Simulation summary

1. PtSbP (P213): r2SCAN hydrostatic pressure coefficient of the energy gap 29.2 meV/GPa, calculated hydrostatic deformation potential of the gap (dE_g/dlnV) -4.29 eV, calculated volume deformation potential of the minimum direct band gap -1.87 eV, bulk modulus 147 GPa
2. Ba2FeRuO6 (Fm-3m): r2SCAN+U hydrostatic pressure coefficient of the energy gap -5.5 meV/GPa, calculated hydrostatic deformation potential of the gap (dE_g/dlnV) 0.89 eV, calculated volume deformation potential of the minimum direct band gap 0.89 eV, logarithmic volume derivative of the magnetic moment 0.02, bulk modulus 162 GPa
3. CaP2N4 (Cc): r2SCAN hydrostatic pressure coefficient of the energy gap 28.4 meV/GPa, calculated hydrostatic deformation potential of the gap (dE_g/dlnV) -3.18 eV, calculated volume deformation potential of the minimum direct band gap -3.02 eV, bulk modulus 112 GPa
4. Mg3SnTe4 (I-42m): r2SCAN+rVV10 hydrostatic pressure coefficient of the energy gap -86.3 meV/GPa, calculated hydrostatic deformation potential of the gap (dE_g/dlnV) 3.05 eV, calculated volume deformation potential of the minimum direct band gap 1.50 eV, bulk modulus 35.3 GPa
5. monoclinic dysprosia (C2/m): r2SCAN (remark: 4f levels left out) hydrostatic pressure coefficient of the energy gap 13.1 meV/GPa, calculated hydrostatic deformation potential of the gap (dE_g/dlnV) -2.07 eV, calculated volume deformation potential of the minimum direct band gap -1.82 eV, bulk modulus 158 GPa; vs experiment: Dy2O3 (Ia-3): bulk modulus = 150.6 GPa (polycrystal, sonic resonance)
6. triclinic Sr6Bi2O11 (P1): r2SCAN hydrostatic pressure coefficient of the energy gap 34.4 meV/GPa, calculated hydrostatic deformation potential of the gap (dE_g/dlnV) -3.00 eV, calculated volume deformation potential of the minimum direct band gap -3.27 eV, bulk modulus 87.0 GPa
7. monoclinic Cs3LaY2S6 (C2/m): r2SCAN+rVV10 hydrostatic pressure coefficient of the energy gap -35.9 meV/GPa, calculated hydrostatic deformation potential of the gap (dE_g/dlnV) 1.63 eV, calculated volume deformation potential of the minimum direct band gap 1.04 eV, bulk modulus 45.3 GPa
8. Sr4ZrTi3O12 (Pmmm): r2SCAN hydrostatic pressure coefficient of the energy gap 13.3 meV/GPa, calculated hydrostatic deformation potential of the gap (dE_g/dlnV) -2.41 eV, bulk modulus 181 GPa
9. monoclinic C6H6IKO4S (P21/c): r2SCAN+rVV10 hydrostatic pressure coefficient of the energy gap -54.7 meV/GPa, calculated hydrostatic deformation potential of the gap (dE_g/dlnV) 0.67 eV, calculated volume deformation potential of the minimum direct band gap 0.65 eV, bulk modulus 12.2 GPa
10. monoclinic MnGa2F6 (C2/c): r2SCAN+U hydrostatic pressure coefficient of the energy gap -56.7 meV/GPa, calculated hydrostatic deformation potential of the gap (dE_g/dlnV) 1.53 eV, calculated volume deformation potential of the minimum direct band gap 1.55 eV, logarithmic volume derivative of the magnetic moment 0.00, bulk modulus 27.0 GPa
11. Y6PtI10 (P-1): r2SCAN+rVV10 hydrostatic pressure coefficient of the energy gap -111 meV/GPa, calculated hydrostatic deformation potential of the gap (dE_g/dlnV) 2.36 eV, calculated volume deformation potential of the minimum direct band gap 1.89 eV, bulk modulus 21.3 GPa
12. monoclinic CaSnI4 (C2/m): r2SCAN+rVV10 hydrostatic pressure coefficient of the energy gap -114 meV/GPa, calculated hydrostatic deformation potential of the gap (dE_g/dlnV) 1.60 eV, calculated volume deformation potential of the minimum direct band gap 1.54 eV, bulk modulus 14.1 GPa
13. triclinic CuFe2Ti3(PO4)6 (P1): r2SCAN+U hydrostatic pressure coefficient of the energy gap -0.7 meV/GPa, calculated hydrostatic deformation potential of the gap (dE_g/dlnV) 0.09 eV, calculated volume deformation potential of the minimum direct band gap 0.14 eV, logarithmic volume derivative of the magnetic moment -0.02, bulk modulus 130 GPa
14. monoclinic indium(III) sulfide (C2/m): r2SCAN hydrostatic pressure coefficient of the energy gap -15.5 meV/GPa, calculated hydrostatic deformation potential of the gap (dE_g/dlnV) 0.75 eV, calculated volume deformation potential of the minimum direct band gap 0.70 eV, bulk modulus 48.2 GPa; vs experiment: In2S3 (I41/amd): bulk modulus = 63 GPa (powder, high-pressure X-ray diffraction); In2S3 (spinel, Fd-3m): pressure slope of the gap = 76 meV/GPa (298 K, indirect gap, optical absorption)
15. trigonal Mn4B2S6O25 (P-3): r2SCAN+U hydrostatic pressure coefficient of the energy gap -46.6 meV/GPa, calculated hydrostatic deformation potential of the gap (dE_g/dlnV) 2.58 eV, calculated volume deformation potential of the minimum direct band gap 2.58 eV, logarithmic volume derivative of the magnetic moment 0.04, bulk modulus 55.4 GPa
16. orthorhombic Na2Ga3Sb3 (Pnma): r2SCAN+rVV10 hydrostatic pressure coefficient of the energy gap 20.9 meV/GPa, calculated hydrostatic deformation potential of the gap (dE_g/dlnV) -0.74 eV, calculated volume deformation potential of the minimum direct band gap -0.68 eV, bulk modulus 35.4 GPa
17. monazite-type calcium selenate: r2SCAN hydrostatic pressure coefficient of the energy gap 40.2 meV/GPa, calculated hydrostatic deformation potential of the gap (dE_g/dlnV) -2.80 eV, calculated volume deformation potential of the minimum direct band gap -2.80 eV, bulk modulus 69.6 GPa
18. Cs3Fe2F9 (P63/mmc): r2SCAN+U hydrostatic pressure coefficient of the energy gap -11.3 meV/GPa, calculated hydrostatic deformation potential of the gap (dE_g/dlnV) 0.27 eV, calculated volume deformation potential of the minimum direct band gap 0.27 eV, logarithmic volume derivative of the magnetic moment 0.00, bulk modulus 24.0 GPa
19. tetragonal Be2TeSe (I-42d): r2SCAN hydrostatic pressure coefficient of the energy gap -28.9 meV/GPa, calculated hydrostatic deformation potential of the gap (dE_g/dlnV) 1.98 eV, calculated volume deformation potential of the minimum direct band gap 1.98 eV, bulk modulus 68.4 GPa
20. monoclinic BaSnO2 (P21/c): r2SCAN hydrostatic pressure coefficient of the energy gap -42.3 meV/GPa, calculated hydrostatic deformation potential of the gap (dE_g/dlnV) 2.18 eV, calculated volume deformation potential of the minimum direct band gap 1.76 eV, bulk modulus 51.7 GPa
21. monoclinic Ba2MoO3F4 (Cc): r2SCAN hydrostatic pressure coefficient of the energy gap 9.2 meV/GPa, calculated hydrostatic deformation potential of the gap (dE_g/dlnV) -0.58 eV, calculated volume deformation potential of the minimum direct band gap -0.58 eV, bulk modulus 63.2 GPa
22. monoclinic CoNbO4 (C2/m): r2SCAN+U hydrostatic pressure coefficient of the energy gap 2.0 meV/GPa, calculated hydrostatic deformation potential of the gap (dE_g/dlnV) -0.39 eV, calculated volume deformation potential of the minimum direct band gap -0.39 eV, bulk modulus 193 GPa
23. monoclinic Sr2BiScO6 (P21/c): r2SCAN hydrostatic pressure coefficient of the energy gap 49.4 meV/GPa, calculated hydrostatic deformation potential of the gap (dE_g/dlnV) -6.98 eV, calculated volume deformation potential of the minimum direct band gap -6.95 eV, bulk modulus 141 GPa
24. hexagonal CaAgBi (P63mc): r2SCAN+rVV10 hydrostatic pressure coefficient of the energy gap 15.1 meV/GPa, calculated hydrostatic deformation potential of the gap (dE_g/dlnV) -0.78 eV, calculated volume deformation potential of the minimum direct band gap -1.02 eV, bulk modulus 51.5 GPa